DFT results

## ordered FeI$_{2.5}$Br$_{0.5}$ (space group P1)
HSE06 results
calculated band gap E$_g$: 1.90 eV

## GaTi5S8 (space group Cm)
r²SCAN results
calculated band gap E$_g$: 0.00 eV

## Cd$_4$KAsP$_2$ (space group R$\bar{3}$m)
HSE06 results
calculated band gap E$_g$: 0.56 eV

## KSbSeS (space group C2)
HSE06 results
calculated band gap E$_g$: 1.92 eV

## Ca$_2$YbSe$_3$ (calcium ytterbium selenide) (space group P$\bar{3}$m1)
r²SCAN+rVV10 results
calculated band gap E$_g$: 0.00 eV

## SrFePuO$_5$ (strontium iron plutonium oxide) (space group C2/c)
HSE06 results
calculated band gap E$_g$: 2.67 eV

## Zr$_3$AsP$_2$ (space group P6$_3$/mmc)
r²SCAN results
calculated band gap E$_g$: 0.00 eV

## RbHI$_3$ (space group C2/m)
r²SCAN+rVV10 results
calculated band gap E$_g$: 1.86 eV

## K2InAs2 (space group C2/m)
r²SCAN+rVV10 results
calculated band gap E$_g$: 0.00 eV

## C1 Mn1 O7 S1 (space group #11)
HSE06 results
calculated band gap E$_g$: 2.17 eV

## AgAu5In2 (space group Pbam)
r²SCAN results
calculated band gap E$_g$: 0.00 eV

## BiMnAs$_2$O$_8$ (space group I$\bar{4}$m2)
HSE06 results
calculated band gap E$_g$: 0.00 eV

## LaPb$_6$O$_7$Cl (space group C2/m)
r²SCAN+rVV10 results
calculated band gap E$_g$: 2.44 eV

## K$_2$LiMnH$_6$ (potassium lithium manganese hydride) (space group P$\bar{3}$m1)
r²SCAN results
calculated band gap E$_g$: 0.75 eV

## LaMn$_2$B$_2$ (lanthanum manganese boride) (space group I4/mmm)
r²SCAN results
calculated band gap E$_g$: 0.00 eV

## C$_{32}$H$_{30}$N$_2$O$_8$ (space group P1)
r²SCAN+rVV10 results
calculated band gap E$_g$: 2.08 eV

## CsReCl$_6$ (cesium rhenium chloride) (space group R$\bar{3}$)
HSE06 results
calculated band gap E$_g$: 0.77 eV

## Li$_4$ReO$_5$ (lithium rhenium oxide) (space group P$\bar{1}$)
HSE06 results
calculated band gap E$_g$: 1.68 eV

## C$_{10}$H$_{12}$Br$_2$O$_4$ (space group P2$_1$/c)
HSE06 results
calculated band gap E$_g$: 3.54 eV

## NaGaBr$_4$ (sodium gallium bromide) (space group Pnma)
r²SCAN+rVV10 results
calculated band gap E$_g$: 4.04 eV

## RbTaCl$_6$ (rubidium tantalum chloride) (space group C2/c)
HSE06 results
calculated band gap E$_g$: 3.95 eV

## KSr2NbO5 (space group Immm)
HSE06 results
calculated band gap E$_g$: 4.31 eV

## In2PoS4 (space group I4/m)
HSE06 results
calculated band gap E$_g$: 2.21 eV

## HgCsSiTe$_3$ (space group C2/m)
r²SCAN+rVV10 results
calculated band gap E$_g$: 1.08 eV

## ordered Ga$_{0.25}$Al$_{0.75}$N (space group P$\bar{4}$3m)
GW (G0W0 from r²SCAN) results
calculated band gap E$_g$: 5.31 eV
measured: Ga0.25Al0.75N (alloy, P63mc): band gap = 5.2 eV (film, doped, 295 K, photoluminescence)

## BeInCl$_3$ (beryllium indium chloride) (space group C2/m)
HSE06 results
calculated band gap E$_g$: 3.88 eV

## CdS$_2$O$_7$ (space group P2$_1$/c)
HSE06 results
calculated band gap E$_g$: 6.32 eV

## C13H9ClN2O4 (space group P-1)
HSE06 results
calculated band gap E$_g$: 3.21 eV

## Ca2MnVO6 (space group P-1)
r²SCAN+U results
calculated band gap E$_g$: 0.00 eV

## C12H18ClIrO (space group P-1)
HSE06 results
calculated band gap E$_g$: 3.99 eV

## Ba$_3$TeO$_6$ (space group P2$_1$/c)
HSE06 results
calculated band gap E$_g$: 5.19 eV

## ordered Ba$_{0.25}$Sr$_{0.75}$MoO$_3$ (space group P4/nmm)
HSE06 results
calculated band gap E$_g$: 0.76 eV